DFT results

compound	symmetry	case	functional	computed band gap [eV]	experiment
orthorhombic SbPOCl8	Pnma, No. 62	1.5 GPa	r2SCAN+D3(BJ)	2.36	-
orthorhombic ScNiAl2	Cmcm, No. 63	under uniaxial strain of +1.2% in the [100] direction	DFT (LDA)	0.00	-
orthorhombic Zn2PN3	Cmc2_1, No. 36	under uniaxial strain of -1.2% in the [100] direction	DD-r2SCANH	4.67	unstrained Zn2PN3 (Cmc21): band gap 4.2 eV (powder, N K-edge X-ray emission and absorption spectroscopy)
β-tridymite SiO2	P63/mmc	-	mTASK	9.09	SiO2 (P3121): band gap 8.6 eV (XPS valence edge plus core-level electron energy loss onset)